Computed values

orthorhombic Hf2O6SnSr (Pmm2, no. 25) | DFT (PBE) (remark: doubtful) | mean electron effective mass: 1.24 m_e
tetragonal Al5AsP4 (I-4m2, no. 119) | DFT (PBE) (remark: doubtful) | mean electron effective mass: 0.35 m_e
orthorhombic CdClHgP (Pmm2, no. 25), (010)-plane biaxial strain: +1.2% | DFT (PBE) | mean electron effective mass: 0.19 m_e
rhombohedral MgS3Se2Zn4 (R3m, no. 160), -1.2% strain applied along the [1-100] axis | AM05 | mean electron effective mass: 0.15 m_e
M'-type yttrium tantalate, +2% axial strain along [010] at fixed cross-section | DFT (PBEsol) (remark: doubtful: the k-points may have missed a band edge, or a crossing of bands) | mean electron effective mass: 1.86 m_e
tetragonal Al2HfO6Pb (P4/mmm, no. 123) | DFT (PBEsol) | mean electron effective mass: 0.48 m_e
Ba3HfSn2O9 (P4/mmm) | DFT (PBE) | mean electron effective mass: 0.23 m_e
Sn2S3Se (Pm), +3% biaxial strain in the (100) plane | r2SCAN+rVV10 (remark: doubtful) | mean electron effective mass: 0.41 m_e
hexagonal AlAsBN (P-6m2, no. 187) | DFT-LDA | mean electron effective mass: 0.14 m_e
tetragonal AlN2Y (P4/mmm, no. 123) | DFT (PBEsol) | mean electron effective mass: 0.10 m_e
monoclinic LuO7ScSi2 (C2, no. 5), (001)-plane biaxial strain: -3% | vdW-DF-cx | mean electron effective mass: 2.07 m_e
monoclinic In2N5Sc3 (C2/m, no. 12) | DFT-LDA | mean electron effective mass: 0.55 m_e
ZnS (P3m1), -1.2% uniaxial strain along [0001] | RPBE | mean electron effective mass: 0.20 m_e; vs expt.: unstrained ZnS (F-43m): electron mass = 0.2 m_e (infrared cyclotron resonance in pulsed fields)
cubic BaHf2O6Sr (Fm-3m, no. 225) | PW91 (remark: doubtful: the cell's symmetry or starting geometry may have kept it from a lower structure) | mean electron effective mass: 0.47 m_e
orthorhombic BaO6PbZr2 (Pmm2, no. 25), ε_biax = +3% in the (001) plane, all other strains zero | rSCAN (remark: doubtful) | mean electron effective mass: 0.74 m_e
Sc2InGaO6 (Cm) | DFT (PBEsol) | mean electron effective mass: 0.40 m_e
orthorhombic Mo2Se3Te (Imm2, no. 44) | r2SCAN+D3(BJ) | mean electron effective mass: 0.70 m_e
orthorhombic O8SiSnTi2 (Pmmm, no. 47), at 4 GPa | r2SCAN meta-GGA | mean electron effective mass: 0.92 m_e
orthorhombic Cd3Pb2S4Se (Imm2, no. 44), ε_biax = +1.5% in the (001) plane, all other strains zero | DFT (PBEsol) (remark: doubtful) | mean electron effective mass: 0.31 m_e
monoclinic cadmium metastannate (Cm, no. 8) | mBJ | mean electron effective mass: 0.27 m_e
rutile germania (P4_2/mnm, no. 136) | DFT-LDA | mean electron effective mass: 0.24 m_e
InSbSeTe2, ultrathin sheet | PW91 | mean electron effective mass: 0.30 m_e
cubic BaHfO6SrZr (F-43m, no. 216) | r2SCAN meta-GGA | mean electron effective mass: 0.51 m_e
tetragonal BaClF (P4/nmm, no. 129), (001)-plane biaxial strain: +1.5% | DFT (PBEsol) | mean electron effective mass: 0.55 m_e